{"formula": "monoclinic La3Au2Ge4", "sg": "C2/m", "xc": "DFT-r2SCAN", "shear modulus μ [GPa]": 45.9, "E-modulus [GPa]": 117, "Poisson coefficient": 0.27, "ρ [g/cm3]": 8.48, "hydrostatic bulk modulus [GPa]": 82.7, "AU": 0.17}
{"formula": "monoclinic Sr3Zn4Ge2", "sg": "C2/m", "xc": "DFT-r2SCAN", "shear modulus μ [GPa]": 30.7, "E-modulus [GPa]": 75.4, "Poisson coefficient": 0.23, "ρ [g/cm3]": 5.03, "hydrostatic bulk modulus [GPa]": 43.2, "AU": 1.1}
{"formula": "tetragonal zinc gallium selenide", "sg": "P-42m", "xc": "DFT-r2SCAN", "shear modulus μ [GPa]": 29.5, "E-modulus [GPa]": 73.9, "Poisson coefficient": 0.25, "ρ [g/cm3]": 5.14, "hydrostatic bulk modulus [GPa]": 49.3, "AU": 0.94, "experiment": "ZnGa2Se4 (defect chalcopyrite (uncertain)): density 5.21 g/cm³; ZnGa2Se4 (defect stannite, I-42m): bulk modulus 47 GPa (powder, 300 K, high-pressure X-ray diffraction)"}
{"formula": "monoclinic Cs2KAsO4", "sg": "P2_1/m", "xc": "DFT-r2SCAN", "shear modulus μ [GPa]": 12.1, "E-modulus [GPa]": 31.9, "Poisson coefficient": 0.32, "ρ [g/cm3]": 4.25, "hydrostatic bulk modulus [GPa]": 28.3, "AU": 0.73}